According to revPBE, a film with its surfaces parallel to the (110) planes of GaSb (gallium antimonide) (approx. thickness 9 Å, P instead of the outermost Sb) has an ionization potential (IP) of 4.74 eV.
At the PBEsol level, a nanosheet of GaSe (gallium selenide) shows an ionization potential (IP) of 5.88 eV.
At the PBE level, the (11-20) face of InGaAsSb (R3m, rhombohedral) (thickness t = 8.6 Å) shows an ionization potential (IP) of 4.60 eV.
According to r2SCAN, the (111) surface of diamond-cubic Ge (Fd-3m) (13.0 Å film, hydrogen-capped) has an ionization potential (IP) of 4.54 eV.
At the PBE+D3(BJ) level, a nanosheet of GaS (gallium sulfide) (P63mc, hexagonal) (1 ML) shows an ionization potential (IP) of 6.27 eV. Measurements on GaS (P63/mmc) find an ionisation energy of 6.5 eV.
According to TPSS, the (010) surface of MgZn2Se3 (Imm2) (18.3 Å film) has an ionization potential (IP) of 6.08 eV.
According to r2SCAN+D3(BJ), the (0 0 1) face of monoclinic Ga2O3 (thickness t = 16.9 Å) has an ionization potential (IP) of 7.06 eV.
At the HSE06@PBE level, the (1 0 0) face of Li3SbO4 (I4/mmm, tetragonal) (thickness t = 10.4 Å) shows an ionization potential (IP) of 7.15 eV.
According to LDA, the (0 1 0) face of Pb2ZrTiO6 (lead zirconium titanium oxide) (Amm2, orthorhombic) (thickness t = 4.0 Å) has an ionization potential (IP) of 5.03 eV.
According to PBEsol, the (11-20) face of SnGeSi (P3m1, trigonal) (H-terminated 4.2 Å slab) has an ionization potential (IP) of 4.94 eV.
According to rev-vdW-DF2, a nanosheet of ScGeBiTe4 (R3m, rhombohedral) (1 ML) (remark: doubtful) has an ionization potential (IP) of 5.90 eV.
According to r2SCAN, the (10-10) face of w-BN (thickness t = 8.8 Å) has an ionization potential (IP) of 6.57 eV.
At the PBEsol level, the (0 1 0) face of alpha-V2O5 (thickness t = 5.8 Å) shows an ionization potential (IP) of 6.64 eV.
According to r2SCAN+D4, the (110) surface of In2NP (Pmc21) (6.6 Å film) has an ionization potential (IP) of 5.49 eV.
According to PBEsol, the (0 0 1) face of orthorhombic NaTaO3 (Pnma, orthorhombic) (thickness t = 8.2 Å) has an ionization potential (IP) of 6.21 eV.
At the PBE level, the (10-10) surface of MgTe (P63mc) (12.0 Å film) shows an ionization potential (IP) of 5.59 eV.
According to LAK, the (0 0 1) face of CoSbS (P213, cubic) (thickness t = 8.8 Å) has an ionization potential (IP) of 4.93 eV.
At the HSEsol level, the (10-10) face of CaMgS2 (calcium magnesium sulfide) (R-3m, rhombohedral) (thickness t = 5.6 Å) shows an ionization potential (IP) of 5.30 eV.
At the PBE level, the (010) surface of GaAl2As3 (Imm2) (12.1 Å film) shows an ionization potential (IP) of 5.15 eV.
At the PBEsol level, the (100) surface of LiMnPO4 (I-4) (9.7 Å film) shows an ionization potential (IP) of 5.50 eV.
At the PBE+D3(BJ) level, a sheet of Janus SnSSe (P3m1) (5 layers) (remark: doubtful) shows an ionization potential (IP) of 5.28 eV.
At the PBE level, the (0 0 1) face of YNbO4 (yttrium niobium oxide) (P2/c, monoclinic) (thickness t = 7.9 Å) shows an ionization potential (IP) of 6.93 eV.
At the r2SCAN+D3(BJ) level, the (11-20) face of ordered AlP0.5Sb0.5 (R3m, rhombohedral) (thickness t = 10.3 Å) shows an ionization potential (IP) of 5.18 eV.
According to PW91, the (1 0 0) face of ordered Cd0.5Hg0.5S (Pmn21, orthorhombic) (thickness t = 8.5 Å) has an ionization potential (IP) of 5.96 eV.
At the PBE0@PBE level, the (0 0 1) face of rock-salt KF (thickness t = 10.8 Å) shows an ionization potential (IP) of 8.17 eV. Measurements on KF (Fm-3m) find an ionisation energy of 10.44 eV (photoelectric threshold).
At the HSE06@PBE level, the (1 1 1) face of fluorite CdF2 (Fm-3m, cubic) (thickness t = 9.3 Å) shows an ionization potential (IP) of 9.89 eV. In the lab, CdF2 (Fm-3m) shows an ionisation energy of 11.7 eV (photoemission threshold, UPS).
According to vdW-DF-cx, the (10-10) face of AlN (aluminum nitride) (thickness t = 13.5 Å) has an ionization potential (IP) of 5.68 eV. As measured, AlN (P63mc) has an ionisation energy of 9.5 eV (air-exposed epitaxial film, unchanged after sputter and anneal, synchrotron ARUPS).
At the LDA level, the (010) surface of GaPN2O (Cm) (17.6 Å film) shows an ionization potential (IP) of 7.52 eV.
At the LDA level, a sheet of 3R-MoS2 (R3m) (1 layer) shows an ionization potential (IP) of 6.16 eV. Measurements on MoS2 (2H monolayer, P63/mmc) find an ionisation energy of 6.02 eV (monolayer, UPS).
According to revPBE, the (11-20) face of ordered Mg0.5Zn0.5O (P3m1, trigonal) (thickness t = 4.9 Å) has an ionization potential (IP) of 5.58 eV.
According to LAK, the (001) surface of KSbS2 (C2/c) (14.6 Å film) has an ionization potential (IP) of 4.87 eV.
At the PBEsol level, the (0 1 0) face of Pb2SnSe2Te (Imm2, orthorhombic) (thickness t = 6.2 Å) shows an ionization potential (IP) of 4.20 eV.